Calculated properties

## trigonal C2 Cs2 Pd1 (space group P$\bar{3}$m1)
DFT (PBE) results
lattice constant a: 5.741 Å
lattice constant c: 5.304 Å
density: 4.346 g/cm³
mean distance to the nearest neighbour: 2.257 Å
shortest distance between two atoms: 1.272 Å
measured: a = 5.633 Å (X-ray powder diffraction)

## carbon, 2D slab
DFT (PBE) results
lattice constant a: 7.405 Å
height between the outermost atoms: 0.000 Å

## PdAu (space group R-3m), Cd substituting for Au, under +0.8% of biaxial strain in the (0001) plane ({111} on the underlying cubic axes), 1 in 16
DFT (PBEsol) results
lattice constant a: 2.840 Å
lattice constant c: 13.59 Å
mean distance from the doped site to its 12 nearest neighbours: 2.824 Å
change in volume per atom: -0.084 %

## rhombohedral Hf2 N4 Zr1 (space group R3m), O$_{N}$ center (site 3 of 4), O doping level: 12.5%
DFT (PBEsol) results
lattice constant a: 6.363 Å
lattice constant c: 15.69 Å
mean distance from the doped site to its 4 nearest neighbours: 2.211 Å
change in volume per atom: -0.365 %

## tetragonal Hf1 O8 Si2 Zr1 (space group I$\bar{4}$m2), Ge$_{Si}$ center (site 2 of 2), 1 in every 8 substituted
DFT (PBEsol) results
lattice constant a: 6.611 Å
lattice constant c: 6.007 Å
mean distance from the doped site to its 4 nearest neighbours: 1.738 Å
change in volume per atom: 0.951 %

## monoclinic ordered Ge$_{1.5}$Si$_{1.5}$N$_{4}$ (space group Pm), S$_{N}$ center (site 3 of 8), 1 in every 16 substituted
DFT-LDA results
lattice constant a: 7.900 Å
lattice constant b: 2.973 Å
lattice constant c: 7.662 Å
mean distance from the doped site to its 3 nearest neighbours: 2.322 Å
change in volume per atom: 0.548 %

## trigonal Pt1 S1 Te1 (space group P3m1)
PBE+D3(BJ) results
lattice constant a: 3.838 Å
lattice constant c: 4.727 Å

## SnPtS4 (space group P2/m), As substituting for S (next to 1 Pt and 2 Sn), under -2.25% of biaxial strain in the (001) plane ({10-10} on the underlying hexagonal axes), 12.5% As
PBE+D3(BJ) results
lattice constant a: 5.181 Å
lattice constant b: 3.547 Å
lattice constant c: 6.419 Å
mean distance from the doped site to its 3 nearest neighbours: 2.646 Å
change in volume per atom: 1.628 %

## tetragonal K1 La1 O6 Ti2 (space group P4/mmm), Ba$_{La}$ center, 1 in every 4 substituted
r2SCAN meta-GGA results
lattice constant a: 3.921 Å
lattice constant c: 7.862 Å
mean distance from the doped site to its 12 nearest neighbours: 2.778 Å
change in volume per atom: 1.081 %

## tetragonal Co1 Mn1 Ti1 V1 (space group P4mm)
DFT (PBEsol) results
lattice constant a: 2.898 Å
lattice constant c: 5.767 Å
density: 7.290 g/cm³
mean distance to the nearest neighbour: 2.483 Å
shortest distance between two atoms: 2.446 Å

## wurtzite BAs (space group P63mc)
DFT (PBEsol) results
lattice constant a: 3.359 Å
lattice constant c: 5.561 Å
density: 5.239 g/cm³
mean distance to the nearest neighbour: 2.062 Å
mean distance from B to its 4 nearest neighbours: 2.067 Å
measured: BAs (F-43m): density 5.22 g/cm³

## monoclinic Ag5 Cu1 Sn2 (space group Pm)
DFT (PBEsol) results
lattice constant a: 5.037 Å
lattice constant b: 4.679 Å
lattice constant c: 5.935 Å

## Pt3Se4Te2 (space group P3m1), I substituting for Te (site 1 of 2), 1 in 8
PBE+D3(BJ) results
lattice constant a: 3.878 Å
lattice constant c: 14.67 Å
mean distance from the doped site to its 3 nearest neighbours: 2.720 Å
change in volume per atom: 0.584 %

## rhombohedral Bi1 Ge1 Sb1 Te4 (space group R3m)
rVV10 results
lattice constant a: 4.391 Å
lattice constant c: 42.04 Å
density: 6.486 g/cm³
mean distance to the nearest neighbour: 3.058 Å
mean spacing of the layers: 14.01 Å

## rhombohedral C3 Si2 (space group R3m), As$_{Si}$ center (site 2 of 4), 1 in every 28 substituted
DFT (PBEsol) results
lattice constant a: 2.989 Å
lattice constant c: 37.64 Å
mean distance from the doped site to its 3 nearest neighbours: 1.927 Å
change in volume per atom: 0.155 %

## monoclinic Al2 As1 Ga2 P3 (space group Pm)
DFT (PBEsol) results
lattice constant a: 6.745 Å
lattice constant b: 3.895 Å
lattice constant c: 12.91 Å
density: 3.591 g/cm³
mean distance to the nearest neighbour: 2.372 Å
β of the conventional cell: 100.0 °

## monoclinic ordered Ga$_{0.6}$Al$_{0.4}$P (space group Cm)
DFT-LDA results
lattice constant a: 12.68 Å
lattice constant b: 3.825 Å
lattice constant c: 9.366 Å
density: 3.511 g/cm³
mean distance to the nearest neighbour: 2.339 Å
β of the conventional cell: 119.5 °

## ZrSnS4 (space group P2/m)
PBE+D3(BJ) results
lattice constant a: 5.714 Å
lattice constant b: 3.639 Å
lattice constant c: 6.400 Å
density: 4.223 g/cm³
mean distance to the nearest neighbour: 2.555 Å
β of the conventional cell: 91.98 °

## trigonal Ga3 In1 S1 Se3 (space group P3m1), As$_{Se}$ center (site 1 of 3), 1 in every 12 substituted
PBE+D3(BJ) results
lattice constant a: 3.817 Å
lattice constant c: 15.81 Å
mean distance from the doped site to its 3 nearest neighbours: 2.416 Å
change in volume per atom: -0.727 %

## tetragonal K1 Li1 Te1 (space group P4/nmm), Ba$_{K}$ center, 1 in every 8 substituted
DFT (PBEsol) results
lattice constant a: 4.786 Å
lattice constant c: 7.662 Å
mean distance from the doped site to its 9 nearest neighbours: 3.519 Å
change in volume per atom: 0.691 %

## hexagonal ordered W$_{0.5}$Mo$_{0.5}$S$_{2}$ (space group P$\bar{6}$m2), P$_{S}$ center (next to 3 Mo), P doping level: 6.25%
PBE+D3(BJ) results
lattice constant a: 3.160 Å
lattice constant c: 11.90 Å
mean distance from the doped site to its 3 nearest neighbours: 2.412 Å
change in volume per atom: -0.993 %

## orthorhombic ordered Ge$_{0.375}$Si$_{0.625}$ (space group Cmm2), Ga$_{Si}$ center (site 2 of 3), Ga doping level: 5%
DFT (PBE) results
lattice constant a: 7.887 Å
lattice constant b: 7.905 Å
lattice constant c: 5.594 Å
mean distance from the doped site to its 4 nearest neighbours: 2.447 Å
change in volume per atom: 0.594 %

## WGeSi (space group I4mm), As substituting for Ge, 1 in 9
DFT (PBEsol) results
lattice constant a: 3.256 Å
lattice constant c: 8.027 Å
mean distance from the doped site to its 10 nearest neighbours: 2.677 Å
change in volume per atom: 0.276 %

## monoclinic Ag1 S1 (space group C2/c)
DFT (PBEsol) results
lattice constant a: 6.054 Å
lattice constant b: 4.228 Å
lattice constant c: 6.200 Å
density: 6.114 g/cm³
mean distance to the nearest neighbour: 2.412 Å
β of the conventional cell: 106.7 °